Computed values

| Compound | Symmetry | Case | Functional | Result | experiment |
|---|---|---|---|---|---|
| Ni<sub>3</sub>CuRh<sub>6</sub>Ru<sub>6</sub> | Fmm2 | - | SevenNet-l3i5 (machine-learned potential) | lowest zone-centre optic mode frequency (negative when imaginary) 82.07 cm^-1 | - |
| Y6IrO12 | R-3 | - | DFT (r2SCAN) | net spin moment 0.16 μ_B/atom | - |
| Cu<sub>2</sub>TeI<sub>6</sub> | R-3 | - | TASK | computed bandgap 1.46 eV | - |
| Bi<sub>2</sub>NiO<sub>6</sub> | P4<sub>2</sub>/mnm | non-spin-polarized | DFT (r2SCAN) | electronic density of states near the Fermi level (within about 0.4 eV) 0.418 states/eV per atom | - |
| Mg3MoN3 | Cmcm | -0.8% biaxial strain in the (001) plane | DFT (r2SCAN) | cell volume per atom 11.4 Å³ per atom | - |
| ordered CoSe<sub>0.5</sub>S<sub>0.5</sub> | P-3m1 | - | r2SCAN+rVV10 | electronic density of states near the Fermi level (within about 0.4 eV) 0.708 states/eV per atom | - |
| AlAuPtSc | F-43m | - | hybrid DFT (HSE06) | computed bandgap 0.00 eV | - |
| Al<sub>4</sub>Ni<sub>3</sub>CoMn<sub>8</sub> | P-43m | uniaxially strained by +0.8% along [110] | SevenNet-0 (machine-learned potential) | cell volume per atom 12.0 Å³ per atom | - |
| Al<sub>3</sub>GaBAs<sub>5</sub> | R3m | R3m chemical order, 7% hetero-pairs | hybrid DFT (HSE06) | total energy with respect to the R3m configuration with 14% unlike-atom pairs 4.219 meV per atom | - |
| RhMgF<sub>6</sub> | P3 | - | DFT (PBEsol) | E<sub>form</sub> -2.20 eV per atom | - |
| CdAg<sub>2</sub>CsF<sub>5</sub> | Immm | - | HLE17 | effective mass of electrons 0.54 mₑ | - |
| Ir4CuZnGa2 | P4/mmm | - | PET-MAD-S 1.6 (machine-learned potential) | elastic tensor component C<sub>44</sub> 105.2 GPa; Poisson's ratio (Hill) 0.319; aggregate compressional wave velocity V<sub>P</sub> 4.720 km s⁻¹; S-wave velocity of the polycrystalline material 2.435 km s⁻¹; Debye temperature derived from elastic moduli 341.5 K | - |
| C<sub>4</sub>H<sub>6</sub>N<sub>4</sub>O<sub>3</sub>S<sub>2</sub> | P-1 | pressure: 3 GPa | rVV10 | cell volume per atom 9.4 Å³ per atom | C4H6N4O3S2 (P-1) at ambient pressure: volume = 10.81 Å³/atom (100 K, diffraction) |
| SnAlSc<sub>6</sub> | P4/mmm | - | hybrid DFT (HSE06) | electronic density of states near the Fermi level (within about 0.2 eV) 1.333 states/eV per atom | - |
| CoPdNi<sub>6</sub> | P4/mmm | - | DFT (r2SCAN) | electronic density of states near the Fermi level (within about 0.2 eV) 1.047 states/eV per atom; spin polarization near the Fermi level -74.43 %; highest spin magnetic moment among all atomic sites 1.999 μ_B | - |
| Sn<sub>2</sub>Hg<sub>3</sub>Rb<sub>2</sub>S<sub>8</sub> | P-1 | - | DFT (r2SCAN) | computed lowest direct band-gap energy E<sub>dir</sub> 2.044 eV | - |